[LDA] Pd3Pt3La2 [P-4m2, tetragonal]: unit cell dimension a = 4.140 angstrom, c = 8.231 angstrom
[PBEsol] Al2Ga3As4Sb [R3m, rhombohedral], Se(As) (site 4 of 4), 8.33% Se-doped: unit cell dimension a = 4.092 angstrom, c = 49.83 angstrom, average bond length at the dopant site (4 nearest neighbors) = 2.565 angstrom, per-atom volume change ΔV/V0 = 0.604 %
[PBE] MnPtSb [F-43m]: unit cell dimension a = 6.228 angstrom; vs lab value: a = 6.201 Å
[PBEsol] Y2TaNbO8 [C2]: unit cell dimension a = 6.963 angstrom, cell parameter along the b axis = 10.90 angstrom, c = 5.047 angstrom
[PBE+D3(BJ)] In3GaTeSe3 [P3m1]: unit cell dimension a = 4.041 angstrom, c = 16.75 angstrom
[PBE+D3(BJ)] Mo2WTaSe8 [P3m1, trigonal], Br(Se) (site 5 of 8), on 1 of 24 sublattice sites: unit cell dimension a = 3.314 angstrom, c = 25.46 angstrom, average bond length at the dopant site (3 nearest neighbors) = 2.638 angstrom, per-atom volume change ΔV/V0 = 0.094 %
[PBEsol] ordered In0.5Ga0.5Te [R-3m, rhombohedral]: unit cell dimension a = 4.239 angstrom, c = 20.54 angstrom
[r2SCAN] In6Ag4Rb [P-6m2, hexagonal], Hg(Ag) (9-fold site), 12.5% Hg-doped: unit cell dimension a = 8.222 angstrom, c = 4.646 angstrom, average bond length at the dopant site (9 nearest neighbors) = 3.015 angstrom, per-atom volume change ΔV/V0 = 1.797 %
[PBEsol] Ti4CN3 [Pmmm, orthorhombic]: unit cell dimension a = 2.989 angstrom, cell parameter along the b axis = 4.218 angstrom, c = 5.987 angstrom
[rVV10] SnGeBr2I2 [P2/m, monoclinic]: unit cell dimension a = 6.636 angstrom, cell parameter along the b axis = 4.290 angstrom, c = 7.470 angstrom, crystal density = 4.725 g/cc, mean nearest-neighbor separation = 2.976 angstrom, lattice parameter β (conventional cell) = 91.35 degrees
[PBE] VBi2AsO8 [C2, monoclinic], Cd(Bi) (site 2 of 2), on 1 of 4 sublattice sites: unit cell dimension a = 7.238 angstrom, cell parameter along the b axis = 11.73 angstrom, c = 5.122 angstrom, average bond length at the dopant site (8 nearest neighbors) = 2.463 angstrom, per-atom volume change ΔV/V0 = -2.393 %
[r2SCAN] ordered Sn0.25Si0.75 [Pmn21, orthorhombic]: unit cell dimension a = 4.036 angstrom, cell parameter along the b axis = 8.097 angstrom, c = 5.713 angstrom, crystal density = 3.610 g/cc, mean nearest-neighbor separation = 2.404 angstrom, minimum pair distance r_min (H atoms omitted) = 2.346 angstrom